Simulation summary

1. Ba3SrMg4 [P4/mmm], +3% uniaxial strain along [001]: HSE12s average DOS within approximately ±0.2 eV of the Fermi level 0.758 states/eV per atom
2. TaTi2Se6 [#12], ε_biax = -3.6% in the (001) plane: HSEsol average DOS within approximately ±0.2 eV of the Fermi level 0.320 states/eV per atom
3. Mn2S3 [#167]: DFT-r2SCAN average DOS within approximately ±0.2 eV of the Fermi level 0.659 states/eV per atom, maximum site-projected spin moment 3.595 Bohr magnetons
4. ZrTe2 [#166]: SCAN+rVV10 average DOS within approximately ±0.2 eV of the Fermi level 0.235 states/eV per atom, average band velocity magnitude at E_F 4.497 10⁵ m/s
5. TiSnPtTe6 [#8]: DFT (LDA) average DOS within approximately ±0.2 eV of the Fermi level 0.394 states/eV per atom
6. IrCuHgGa [I-4m2]: DFT-r2SCAN average DOS within approximately ±0.2 eV of the Fermi level 0.356 states/eV per atom, average band velocity magnitude at E_F 6.704 10⁵ m/s
7. MoCo2Ti [#123], 10 GPa: r²SCAN-L average DOS within approximately ±0.2 eV of the Fermi level 1.159 states/eV per atom, average band velocity magnitude at E_F 3.483 10⁵ m/s
8. BaCuSeO6 [P312]: WC average DOS within approximately ±0.2 eV of the Fermi level 0.557 states/eV per atom
9. Zn3Sb2 [#164]: DFT-r2SCAN average DOS within approximately ±0.2 eV of the Fermi level 0.274 states/eV per atom
10. ZrTiPd2 [#123]: DFT (LDA) average DOS within approximately ±0.2 eV of the Fermi level 0.921 states/eV per atom, average band velocity magnitude at E_F 3.703 10⁵ m/s
11. Mn4FeCo3 [#47]: DFT-PBEsol average DOS within approximately ±0.2 eV of the Fermi level 0.941 states/eV per atom, spin polarisation near the Fermi level 79.19 %, maximum site-projected spin moment 2.665 Bohr magnetons
12. PdCo3 [#194], spin-parallel state: PBEsol+SOC average DOS within approximately ±0.2 eV of the Fermi level 0.676 states/eV per atom, maximum site-projected spin moment 1.776 Bohr magnetons, maximum absolute site-resolved orbital moment m_orb 0.075 Bohr magnetons
13. Ba2IrPtIn4 [Amm2]: optPBE-vdW (remark: doubtful) average DOS within approximately ±0.2 eV of the Fermi level 0.431 states/eV per atom
14. Fe2B [I4/mcm], at 1.5 GPa: MVS average DOS within approximately ±0.2 eV of the Fermi level 0.465 states/eV per atom, spin polarisation near the Fermi level -56.82 %, maximum site-projected spin moment 2.431 Bohr magnetons; vs experiment: Fe2B (tetragonal CuAl2-type, I4/mcm) at ambient pressure: ordered moment = 1.9 μB (for Fe)
15. Rh2CuAl4 [#139]: DFT-HSE06 average DOS within approximately ±0.2 eV of the Fermi level 0.291 states/eV per atom
16. VRh8 [#139]: DFT-r2SCAN average DOS within approximately ±0.2 eV of the Fermi level 1.018 states/eV per atom
17. body-centered cubic Ag, 2 GPa: DFT-HSE06 average DOS within approximately ±0.2 eV of the Fermi level 0.249 states/eV per atom, average band velocity magnitude at E_F 15.82 10⁵ m/s, single-crystal elastic constant C11 90.71 GPa, single-crystal elastic constant C12 96.03 GPa, single-crystal elastic constant C44 61.71 GPa
18. Sn3S2Te4 [#156]: mBEEF average DOS within approximately ±0.2 eV of the Fermi level 0.298 states/eV per atom
19. Hf2SnS4Te2 [#156], ε_biax = -1.6% in the (0001) plane: r²SCAN+D3(BJ) average DOS within approximately ±0.2 eV of the Fermi level 0.227 states/eV per atom, E_strain 6.111 meV per atom, direction-averaged in-plane stress σ_ip (positive for tension) -2.400 GPa
20. Ru3Pt [#44], +3% shear deformation between [100] and [010]: DFT-HSE06 average DOS within approximately ±0.2 eV of the Fermi level 0.781 states/eV per atom, average band velocity magnitude at E_F 5.016 10⁵ m/s, E_strain 4.597 meV per atom, σ_shear 3.575 GPa
21. La2Ir5PtCd [#8]: DFT-r2SCAN average DOS within approximately ±0.2 eV of the Fermi level 0.825 states/eV per atom
22. LaAgPb [P63mc]: OFR2 average DOS within approximately ±0.2 eV of the Fermi level 0.187 states/eV per atom
23. AgNi3In [#2]: DFT-PBEsol (remark: doubtful) average DOS within approximately ±0.2 eV of the Fermi level 1.010 states/eV per atom
24. TiMnIrPt [#47], using the TiMnCoPt cell parameters: DFT-PBEsol average DOS within approximately ±0.2 eV of the Fermi level 0.779 states/eV per atom, average band velocity magnitude at E_F 4.071 10⁵ m/s, spin polarisation near the Fermi level -38.20 %, maximum site-projected spin moment 2.239 Bohr magnetons, orbital moment m_orb of the most strongly magnetic element 0.075 Bohr magnetons
25. Ta3Nb [#63]: DFT-PBEsol average DOS within approximately ±0.2 eV of the Fermi level 1.326 states/eV per atom
26. Hf2VIn [#123]: TASK average DOS within approximately ±0.2 eV of the Fermi level 0.875 states/eV per atom, average band velocity magnitude at E_F 3.339 10⁵ m/s
27. NiIr2Si2 [#164]: TM average DOS within approximately ±0.2 eV of the Fermi level 0.549 states/eV per atom
28. CdSnSSe [#25], 2 GPa: DFT (LDA) average DOS within approximately ±0.2 eV of the Fermi level 0.262 states/eV per atom
29. RuPtAgAl [F-43m]: LAK (remark: doubtful: the run may have ended in a false, metastable or unconverged electronic or spin state) average DOS within approximately ±0.2 eV of the Fermi level 1.210 states/eV per atom, average band velocity magnitude at E_F 2.020 10⁵ m/s, maximum site-projected spin moment 0.001 Bohr magnetons
30. BaNi2Si [#160]: HISS average DOS within approximately ±0.2 eV of the Fermi level 0.609 states/eV per atom
31. 2H-NbS2 [P63/mmc], started as trigonal prismatic (2H): HSE06+D3(BJ) average DOS within approximately ±0.2 eV of the Fermi level 0.711 states/eV per atom, Voigt–Reuss–Hill shear modulus 30.74 GPa, aggregate Young's modulus Y (VRH) 79.76 GPa, single-crystal elastic constant C11 202.0 GPa, single-crystal elastic constant C12 78.55 GPa, single-crystal elastic constant C13 11.66 GPa
32. WC-type NbN [#187], +4.5% shear deformation between [0001] and [11-20]: DFT (LDA) average DOS within approximately ±0.2 eV of the Fermi level 0.137 states/eV per atom, E_strain 16.16 meV per atom, σ_shear 10.87 GPa